{"compound": "Y₂ZrScP₂", "space_group": "Immm", "system": "-1.6% biaxial strain in the (001) plane", "method": "PET-OMAD-S (machine-learned potential)", "remark": "without LO-TO splitting", "maximum zone-center phonon frequency (no LO-TO splitting) [cm-1]": 280}
{"compound": "ZnTa₂O₆", "space_group": "C2/m", "system": "on the lattice of CdTa2O6", "method": "AM05", "computed band gap [eV]": 3.74, "experiment": "unstrained ZnTa2O6 (Pbcn): band gap = 4.36 eV"}
{"compound": "NiWO4", "space_group": "P2/c", "system": "-1.5% biaxial strain in the (100) plane", "method": "r²SCAN", "remark": "not the ground state; without LO-TO splitting", "maximum zone-center phonon frequency (no LO-TO splitting) [cm-1]": 881, "experiment": "unstrained NiWO4 (wolframite, monoclinic, P2/c): highest zone-centre phonon = 891 cm⁻¹ (powder, Raman)"}
{"compound": "Cs₂ZrSe₃", "space_group": "Cmcm", "method": "r²SCAN", "lowest optical phonon frequency at Γ (imaginary shown as negative) [cm-1]": 30.48}